Compound  Space group  Method  Formation energy [eV/atom]  experimental value
stibnite Sb2S3  Pnma  r2SCAN-L  -0.31  formation enthalpy = -151.7 kJ/mol, or -0.3145 eV/atom (298 K, EMF of concentration cells)